| compound | symmetry | case | measured | functional | remark | enthalpy of formation [eV/atom] |
|---|---|---|---|---|---|---|
| Ag3ScAl2O6 | C2/m | - | - | DFT-r2SCAN | - | -2.3 |
| Ir4SSb4Te3 | R3 | - | - | DFT-HSE06 | - | -0.6 |
| S6Y5 | C2/m | - | - | PET-MAD-S 1.6 (machine-learned potential) | - | -2.4 |
| Sr3AuIn3Ge2 | P-62m | - | - | DFT-r2SCAN | - | -0.7 |
| Ir4NiPd4 | Imm2 | - | - | PET-OMat-S (machine-learned potential) | - | 0.1 |
| CaPd4In2 | P42/mnm | - | - | DFT-PBEsol | - | -0.5 |
| Sb3Sc2Y3 | P6_3/mcm | - | - | DFT-HSE06 | - | -1.1 |
| Ba2Ge6Sr | Immm | - | - | DFT-PBEsol | - | -0.5 |
| Pt4NiCu5 | C2/m | - | - | DFT-r2SCAN | doubtful: it includes the strain energy of another functional's geometry | -0.1 |
| SbTaTi | I4/mmm | - | - | OFR2 | doubtful: it includes the strain energy of another functional's geometry | -0.4 |
| CuSn2 | Fm-3m | - | - | DFT (LDA) | doubtful: it includes the strain energy of another functional's geometry | 0.0 |
| Ga6N3P2As | C222 | - | - | r2SCAN+D4 | - | -0.4 |
| GeSSe | Pmm2 | freestanding sheet, 1 layer | - | DFT (LDA) | - | -0.2 |
| HTe2V | R3m | - | - | rVV10 | - | -0.2 |
| Ga8PSb7 | P3m1 | - | - | DFT-r2SCAN | - | -0.2 |
| LuNi | Pnma | - | formation enthalpy = -94.59 kJ/mol (powder, high-temperature direct synthesis calorimetry) | MACE-MPA-0 (machine-learned potential) | - | -0.5 |
| LuAlF6 | Fm-3m | - | - | SevenNet-0 (machine-learned potential) | - | -3.8 |
| Ge4TaZr5 | P4/m | - | - | LAK | doubtful: it includes the strain energy of another functional's geometry | -0.8 |
| Ba4Y4Sb3As | Amm2 | - | - | DFT-r2SCAN | - | -1.0 |
| Al3CuHfNiPdZr2 | Pm | - | - | PET-OMat-S (machine-learned potential) | - | -0.6 |
| FeIr2Pd | R-3m | - | - | DFT-HSE06 | doubtful: it includes the strain energy of another functional's geometry | 0.0 |
| AlNi4Zn | C2/m | - | - | DFT-r2SCAN | - | -0.3 |
| Hg2S6SeTeZn6 | Pm | - | - | MACE-MPA-0+D3(BJ) (machine-learned potential) | - | -0.6 |
| As2Co2CuO8 | P-1 | - | - | r2SCAN+rVV10 | - | -1.3 |